Computed values

DFT-r2SCAN gives the Nb-Sn compound NbSn (space group P6_3/mmc, no. 194) an energy of formation of 0.25 eV per atom.
G0W0 from r²SCAN gives Na5P3O10·6H2O (space group P-1, no. 2) a calculated least direct gap by G0W0 with spin-orbit coupling of 8.50 eV and a calculated excess of the least direct gap over the band gap by G0W0 with spin-orbit coupling of 0.00 eV.
r²SCANh predicts that ordered Ba0.875Sr0.125SnO2 (space group P1, no. 1) has a calculated band gap with spin-orbit coupling of 2.32 eV, a density of 6.02 g/cm³ and an energy above competing phases of 104 meV/atom.
r²SCAN+rVV10 gives the (111) surface plane of LiCs2SbCl6 (space group Fm-3m, no. 225) a surface energy of 0.24 J/m².
DFT-r2SCAN predicts that LaRh3 (space group Pm-3m) has a net moment of 0.00 μB per atom.
DFT-r2SCAN predicts that Ho3SbO7 (space group Cmcm, no. 63) has a density of 8.48 g/cm³.
DFT-PBEsol predicts that Zr3Zn3N (zirconium zinc nitride) (space group Fd-3m, no. 227) has a bulk modulus of 143 GPa.
DFT-r2SCAN predicts that Gd2Si2O7 (space group P-1) (remark: the magnetic order is undecided) has a net moment of 0.00 μB per atom.
DFT-HSE06 gives beta-NaFeO2-type InLiS2 a calculated least direct gap of 3.36 eV and a calculated band gap with spin-orbit coupling of 3.33 eV. Experimentally, it has a band gap of 3.56 eV (298 K) and a band gap of 3.57 eV (orthorhombic).
r²SCAN+rVV10 gives Sb2Se2S (space group Pnma) (remark: no self-trapped carrier was found) a hole self-trapping energy of 0.00 eV.
DFT-r2SCAN gives the (0001) surface plane of SnSrTeO6 (space group P312, no. 149) a surface energy of 0.90 J/m².
DFT-r2SCAN gives paramelaconite (Cu4O3) a volume of 11.8 Å³ per atom. Experimentally, Cu4O3 (I41/amd) has a volume of 12.09 Å³/atom (diffraction).